Calculated properties

PBEsol run on In3Bi intermetallic [#225] finished: ρ = 8.351 g/cm^3, mean NN distance = 3.294 Å, a = 7.607 Å, average nearest-neighbor distance at the 8-coordinate In site = 3.294 Å
MACE-MPA-0 (machine-learned potential) run on sodium manganese indium telluride NaMn2InTe4 [#121] finished: enthalpy of formation = -0.39 eV atom⁻¹
PBE+SOC run on CSi3 [C2] finished: mean density of states in a window of roughly ±0.2 eV centred on E_F = 0.255 states/eV per atom
PET-OMAD-S (machine-learned potential) run on WC-type NbN, pressurized to 2.5 GPa finished: cell volume per atom = 10.6 A^3/atom [measured: NbN (P-6m2) at ambient pressure: volume 10.44 Å³/atom (diffraction)]
MACE-MPA-0 (machine-learned potential) run on cadmium zinc tin antimonide CdZnSn2Sb4 [#82], -3% axial strain along [100] at fixed cross-section finished: strain energy per atom = 4.901 meV atom⁻¹, uniaxial stress (tension positive) = -1.551 GPa
PBEsol run on CrNbN2 [P-6m2], spins ferromagnetic finished: net magnetization = 0.13 μB/atom
PET-OMat-S (machine-learned potential) run on Pt3NiGeSi3 [#6], +2% [001] uniaxial strain finished: strain energy per atom = 2.839 meV atom⁻¹, uniaxial stress (tension positive) = 2.930 GPa
GFN1-xTB (tight binding) run on lithium titanium sulfide LiTi3S6 [#164] (remark: doubtful: it relaxed to a cell whose proportions differ from the given one's by over 8%) finished: lowest zone-centre optic mode frequency (negative when imaginary) = 17.86 cm⁻¹
PBE+U run on cesium potassium cobalt fluoride CsK2CoF5 [#127] finished: max. atomic spin moment m_s = 2.730 μB
r2SCAN+rVV10 run on tungsten molybdenum telluride WMoTe4 [#187] finished: elastic stiffness constant C33 = 43.76 GPa, elastic stiffness constant C44 = 18.59 GPa, Voigt-Reuss-Hill Poisson ratio ν_VRH = 0.191
PBEsol run on CaFeSi2O6 [#15], -2.25% [001] uniaxial strain finished: net magnetization = 0.40 μB/atom
PBE run on TiSiO4 [#216] (remark: without LO-TO splitting) finished: ω_max(Γ) = 1053 cm⁻¹
PET-OMAD-S+D3(BJ) (machine-learned potential) run on Sn2Pt2S7Se [#156], ε_biax = -2.25% in the (0001) plane (remark: doubtful: it relaxed to a cell whose proportions differ from the given one's by over 8%) finished: cell volume per atom = 18.4 A^3/atom
WC run on ilmenite-type MnSnO3 (remark: not the ground state) finished: max. atomic spin moment m_s = 4.306 μB
PBEsol run on SiGe [#40], -1.6% [100] uniaxial strain finished: cell volume per atom = 21.2 A^3/atom
PET-OMAD-S (machine-learned potential) run on magnesium zinc oxide Mg3ZnO4 [#156], ε_biax = -3% in the (11-20) plane finished: strain energy per atom = 9.127 meV atom⁻¹, direction-averaged in-plane stress σ_ip (positive for tension) = -3.740 GPa